DFT results

At the PET-OMat-S (machine-learned potential) level, Ir₂Ta [Cmmm] shows an incompressibility of 290 GPa.
According to r2SCAN meta-GGA, zirconium orthogermanate [I4₁/a] (+4.5% shear strain between [100] and [001]) (remark: doubtful) has an average electron effective mass of 1.00 m_0.
At the DFT (PBEsol) level, low-temperature monoclinic barium bismuth oxide [P2₁/c] (+3% biaxial strain in the (001) plane) shows a volume of 17.0 A^3/atom. As measured, unstrained BaBiO3 (P21/c) has a volume of 16.36 Å³/atom (diffraction).
According to r2SCAN meta-GGA, ordered In₀.₈Al₀.₂N [Cm] (-1% biaxial strain in the (001) plane) has a unit cell dimension a of 11.31 Å, a b-axis lattice constant of 3.397 Å, a lattice constant c of 8.468 Å, a density ρ of 6.460 g/cm^3, a mean nearest-neighbor separation of 2.047 Å and a shortest center-to-vertex distance in the In coordination polyhedron of 2.140 Å.
At the HSE06 hybrid DFT level, SnMnAg₂S₄ [I4̄] shows a calculated electronic band gap of 1.87 eV. In the lab, SnMnAg2S4 (monoclinic) shows a band gap of 2.0 eV.
At the DFT (PBEsol) level, SbGaN₂ [P3̄m1] (on the lattice of AlGaN2) shows a stiffness matrix element C33 of 703.6 GPa, a stiffness matrix element C44 of 162.5 GPa, a Poisson's ratio νH in the Hill approximation of 0.394, a longitudinal wave speed cL in a polycrystal of 8.552 km s⁻¹, a vt (polycrystal) of 3.572 km s⁻¹ and an elastic Debye temperature θD of 581.7 K.
At the vdW-DF level, Sn₂Te₃ [R3̄m] shows a D(E) averaged from about 0.2 eV below to about 0.2 eV above EF of 0.397 states/eV per atom.
At the HISS level, UBiTe [P4/nmm] (+3% biaxial strain in the (001) plane, other dimensions held) shows a net magnetization of 0.99 μ_B/atom. In the lab, unstrained UBiTe (P4/nmm) shows a saturation moment per atom of 0.7333 μB (single crystal, along c, 2 K, VSM magnetisation against field).
According to HSE06 hybrid DFT, Cs2Cd2AsBi [P4mm] (remark: doubtful) has a calculated direct gap Eg,dir of 0.417 eV.
At the DFT (PBEsol) level, CsCl-type thallium monobromide [Pm3̄m] shows an average electron effective mass of 0.18 m_0. Measurements on it find an electron mass of 0.525 m_e (CsCl structure, polaron mass, R point).
According to r2SCAN meta-GGA, Cu₃AsTe₄ [I4̄2m] has a calculated electronic band gap of 0.00 eV.
According to rSCAN, Cr₃As [Pm3̄n] (remark: doubtful: it includes the strain energy of another functional's geometry) has a formation enthalpy of 0.09 eV per atom.